Calculated properties

compound & space group & case & experiment & theory & remark & result \\
\hline
ScRuP & No. 189 & S$_\text{P}$ center (next to 6 Ru and 3 Sc), x_S = 16.7% & - & PBE & - & average DOS within approximately ±0.4 eV of the Fermi level 0.450 states/eV per atom \\
AlGa$_3$As$_2$P$_2$ & No. 35 & - & - & PBEsol & - & maximum zone-centre phonon frequency ω$_{max}$ of the modelled cell 416.6 cm-1; mixing energy relative to AlGa$_3$P$_4$ and AlGa$_3$As$_4$ in the P$\bar{4}$3m structure 7.880 meV atom⁻¹ \\
(110) rutile-type SiO$_2$ surface & - & film 9.0 angstroms in thickness & SiO2 (amorphous): electron affinity 0.9 eV (298 K) & HSE06 & - & conduction band minimum below the vacuum level 3.8 eV \\
In$_2$Te$_3$ & No. 44 & - & In2Te3 (F-43m): band gap 1.0 eV (298 K) & HSE06 & - & calculated band gap 0.8 eV \\
Ba2HfO4 & I4/mmm & - & - & LDA & doubtful: it includes the strain energy of another functional's geometry & E$_f$ -3.6 eV per atom \\
(010) B$_4$N$_3$P surface & No. 8 & film 6.8 angstroms in thickness & - & r2SCAN & - & ionization energy 5.9 eV \\
RhPt & R-3m & neutral Pt-on-Rh antisite, 32-atom cell & - & PBEsol & - & average DOS within approximately ±0.4 eV of the Fermi level 1.546 states/eV per atom \\
NaBi & - & (110) slab, ~12 Å thick ({100} of the parent cubic lattice) & - & LDA & - & workfunction 3.8 eV \\
TiVO$_4$ & No. 119 & - & - & PBE & - & calculated band gap 0.0 eV \\
W$_2$GeSiO$_8$ & No. 65 & N$_\text{O}$ center (next to 1 Si), x_N = 12.5% & - & PBEsol & - & lattice constant a 6.398 Å; b lattice parameter 6.551 Å; unit-cell parameter c 5.675 Å; mean distance between the dopant and the closest atom 1.754 Å; ΔV/V (per-atom volumes) 0.396 % \\
(11$\bar{2}$0) B$_2$NP surface & No. 160 & film 7.2 angstroms in thickness & - & LDA & doubtful: it includes the strain energy of another functional's geometry & surface energy per unit area 0.9 J m-2 \\
Zn$_2$Al$_3$CrS$_8$ & No. 166 & - & - & PBE & - & crystallographic density D$_x$ 3.383 g/cc; mean nearest-neighbour (NN) spacing 2.371 Å; lattice constant a 7.118 Å; unit-cell parameter c 17.46 Å; average distance between Cr and its 6 nearest neighbours 2.416 Å; average distance between Al and its 6 nearest neighbours 2.424 Å \\
(010) Ti$_2$CSi surface & No. 26 & film 9.4 angstroms in thickness & - & r2SCAN & - & workfunction 4.3 eV \\
(11$\bar{2}$0) MgZnO$_2$ surface & No. 160 & film 4.8 angstroms in thickness & MgZnO2 (alloy, P63mc): band gap 4.5 eV (film) & LDA & - & calculated band gap 2.0 eV \\
half-Heusler NbCoSb & - & As$_\text{Sb}$ center, on 1 of 8 sublattice sites & - & PBEsol & - & lattice constant a 5.872 Å; mean dopant–neighbour distance over the 4 closest atoms 2.346 Å; ΔV/V (per-atom volumes) -1.373 % \\
ZrTa$_2$Ga$_9$ & No. 12 & - & - & PBEsol & - & average distance between Ta and its 12 nearest neighbours 2.832 Å \\